- lutetium oxysulfate in C2/c: r2SCAN meta-GGA formation energy -2.9 eV/atom
- Ca3N2 in C2/m: the RPA on formation and cohesion (on PBEsol's orbitals) cohesive energy by the RPA 3.61 eV per atom, formation energy by the RPA -0.77 eV per atom [expt.: Ca3N2 (Ia-3): formation enthalpy -439.6 kJ/mol (298 K)]
- BaLuCuSe3 in Cmcm: HSE06 hybrid DFT computed band gap 1.8 eV
- LiYPt2P2 in P-3m1: r2SCAN meta-GGA magnetic moment 0.0 μB/atom
- AlB2-type Al2Th: r2SCAN meta-GGA shear modulus 64 GPa, Young's modulus 156 GPa
- Ir4CaB4 in P42/n: r2SCAN meta-GGA formation energy -0.6 eV/atom
- Cr4Mn3LaO12 in P1: r²SCAN+U formation energy -2.4 eV/atom
- Mn3SiN4 in I-42m: r2SCAN meta-GGA lead of parallel spins over the best other order -248 meV per magnetic atom
- CrMn2O4 in C2/c: r²SCAN+U (remark: the magnetic order is undecided) magnetic moment 0.3 μB/atom [expt.: CrMn2O4 (spinel): saturation moment per atom 0.154 μB]
- CrAl3O6 in Cm: r²SCAN+U magnetic moment 0.0 μB/atom
- VCaHO2 in I4/mcm: r²SCAN linear response magnon bandwidth by linear response 223 meV, Curie-Weiss temperature by linear response -698 K, magnon speed by linear response 87.0 km/s
- MnLiTe2 in Pnnm: r2SCAN meta-GGA formation energy -0.7 eV/atom
- Pd2GdGe2 in I4/mmm: DFT (PBE) density 9.08 g/cm³, energy above competing phases -26 meV/atom, cohesive energy 4.52 eV/atom, states at Fermi level 0.61 per eV per atom
- FeLuCaO4 in P4/nmm: r²SCAN+U volume 12 Å³/atom
- bismuth oxide in Pnma: r²SCAN+D4 density 9.58 g/cm³, energy above competing phases 48 meV/atom [expt.: Bi2O3 (bismite, P21/c): density 9 g/cm³]
- PaLi2F7 in R3m: r2SCAN meta-GGA formation energy -3.6 eV/atom
- FeCoF6 in P21/c: r2SCAN meta-GGA volume 12 Å³/atom
- GaZnCuS3 in C2221: HSE06 hybrid DFT computed least direct gap 2.38 eV
- cadmium metaarsenate in P-31m: r²SCAN+rVV10 volume 11 Å³/atom [expt.: volume 10.91 Å³/atom (293 K, diffraction)]
- LaIrSi in P4/nmm: r²SCAN+rVV10 formation energy -1.0 eV/atom
- Co6ZrGe6 in P6/mmm: r2SCAN meta-GGA magnetic moment 0.0 μB/atom
- LiBaNbO4 in P4/nmm: r2SCAN meta-GGA volume 13 Å³/atom
- ScCoC2 in P4/nmm: DFT (PBE) magnetic moment 0.0 μB/atom
- Pb2Tl2Se3 in R-3m: r²SCAN+rVV10 density 8.26 g/cm³, energy above competing phases 7 meV/atom, cohesive energy 3.27 eV/atom